First-principles data

Formula  Space group  Method  Mean atomic volume [Å^3/atom]  observed
NiAgCu₂  P4mm  GGA-PBEsol  12.4  -
CsLi2Cl3  Cmcm  MACE-MPA-0+D3(BJ) (machine-learned potential)  26.3  -
PtNi₃Al₄  Cmmm  GGA-PBEsol  12.4  -
Ge₂C₃Si₃  P3m1  GFN1-xTB (tight binding)  14.8  -
rhombohedral BiAlO₃  -  MACE-MPA-0 (machine-learned potential)  11.6  -
Sc2O2S  I4/mmm  GGA-PBEsol  13.8  Sc2O2S (P63/mmc): volume = 13.43 Å³/atom (diffraction)
AgHg₃Li₁₂  Pm3̄m  GGA-PBE  17.3  -
ordered Mg₀.₅Zn₀.₅O  P4̄m2  r²SCAN  11.8  -
ordered Sn₂.₅Ge₀.₅N₄  Pm  GGA-PBEsol  15.6  -
Cd₂PbO₄  I4/mmm  GGA-PBE  15.2  -
W₂MoSi₅Ge  C2  LDA  13.3  -
AgAl₄  C2/m  EAM (force field)  16.7  -
Zr3C2  R-3c  GGA-PBEsol  15.1  -
In₃GaSe₃S  Pm  PET-OMat-S+D3(BJ) (machine-learned potential)  27.3  -
Ta₃Hf₂MnSb₂  Pm  SevenNet-l3i5 (machine-learned potential)  19.1  -
Ta₆C₂N  P312  MACE-MPA-0 (machine-learned potential)  13.8  -
Na₆ZnSn₂  C2/m  PET-OMAD-S (machine-learned potential)  27.8  volume = 28.26 Å³/atom (293 K, diffraction)
Zr₃Ga₂  P4/mbm  PET-MAD-S 1.6 (machine-learned potential)  20.0  volume = 19.94 Å³/atom (diffraction)
Ga₃P₂Sb  P3m1  PET-MAD-S 1.6 (machine-learned potential)  22.9  -
RuNiSi4  C2/m  GGA-PBEsol  13.6  -
Al₂MnCu  P4/mmm  GGA-PBE  13.2  -
Sc₄In₄AlGaN₁₀  Pm  GGA-PBEsol  11.3  -
Y₂ScAl₃N₆  C2/m  PET-MAD-S 1.6 (machine-learned potential)  10.9  -
Ba₂ZnN₂  I4/mmm  LDA  21.1  volume = 22.51 Å³/atom (diffraction)
ordered TaW₀.₅Mo₁.₅  Amm2  EAM (force field)  16.4  -
lithium gallate  P4₁2₁2  GGA-PBEsol  11.4  LiGaO2 (Pna21): volume = 10.75 Å³/atom (diffraction)
indium monoselenide  Cm  PET-OMat-S+D3(BJ) (machine-learned potential)  29.3  -
ordered CdTe₀.₂₅S₀.₇₅  P4̄3m  PBEsol+D3(BJ)  26.5  -
ordered In₀.₅Al₀.₅N  R3̄m  PET-OMat-S (machine-learned potential)  10.7  -
1T-PtSe2  P-3m1  LDA  20.0  volume = 20.18 Å³/atom (diffraction)
MnNiTe₂  R3̄m  PET-OMat-S (machine-learned potential)  20.8  -
NaNbO3  R3c  GGA-PBEsol  11.9  volume = 11.93 Å³/atom (84 K, diffraction)